Simulation summary

Compound; Symmetry; Case; Method; Remark; Result; experiment
cubic nickel diphosphide; Pa-3, #205; (001) surface plane, 10.8 Å film; GGA-PBEsol; -; theoretical energy gap 0.00 eV; bulk NiP2 (C2/c): band gap = 0.73 eV (optical absorption edge at room temperature)
W4SnMo3S16; P-6m2, #187; -; LDA; doubtful: it includes the strain energy of another functional's geometry; enthalpy of formation -0.91 eV/atom; -
Be3ZnS2Te2; R3m, #160; (11-20) surface plane, 5.8 Å film; HSE; -; IP 6.18 eV; -
TiNbCuAl5; P4/mmm, #123; neutral Al_{Ti} defect, 32-atom cell, from the pure elements; MACE-MPA-0 (machine-learned potential); -; energy of formation 1.03 eV; -